Calculated properties

Formula	Symmetry	Case	Method	Remark	Result	experiment
Mg2LaZn2	I4/mmm	-3% biaxial strain in the (110) plane	HISS+SOC	doubtful	total energy per atom referenced to zero strain 15.74 meV atom⁻¹	-
ZnLaSr4	P4/mmm	-	MACE-MPA-0 (machine-learned potential)	-	mean atomic volume 43 Å³/atom	-
Al2GaP3	P3m1	external pressure of 8 GPa	PET-OMat-S (machine-learned potential)	-	mean atomic volume 19 Å³/atom	-
monoclinic ZrO2	P2_1/c	-	HSE12	-	calculated band gap E_g 5.7 eV	band gap 5.5 eV
ordered BaHf0.75Ti0.25O3	Amm2	-	DFT (PBEsol)	-	formation energy from the elements -3.4 eV atom⁻¹	-
Ga4GeBi2Se	I-42m	-	DFT (PBEsol)	-	mean atomic volume 28 Å³/atom	-
Sc3PdN	I4/mcm	-	LDA (VWN)	-	density of states within about 0.2 eV of the Fermi energy 1.099 states/eV per atom	-
La4SeS3F4	Fmm2	-	DFT (PBEsol)	-	speed of sound (longitudinal, polycrystalline) 5.143 km/s; polycrystalline transverse sound velocity 2.746 km/s; θ_D from the mean sound velocity 338.7 K	-
Ga2Mn2YC	P4/mmm	uniaxial [100] strain of -3%	hybrid DFT (HSE06)	-	density of states within about 0.2 eV of the Fermi energy 0.290 states/eV per atom; spin polarization around the Fermi energy -0.67 %; maximum local spin moment 3.267 μ_B; total energy per atom referenced to zero strain 8.329 meV atom⁻¹; uniaxial stress (+ tensile, − compressive) -6.123 GPa	-
Au5Ru	Cmmm	-	DFT (r2SCAN)	-	calculated density 17.52 g/cm³; nearest-neighbor distance averaged over all atoms 2.830 angstrom; lattice parameter a 4.224 angstrom; unit-cell edge length b 11.85 angstrom; lattice constant c 4.111 angstrom; average distance from the Ru site to its 12 nearest neighbors 2.883 angstrom	-
ordered BiAsS0.5Te2.5	R3m	-	BEEF-vdW	-	calculated band gap E_g 0.4 eV	-
InCsS2	I-4m2	-	mBJ	-	m_e* 0.36 m0	-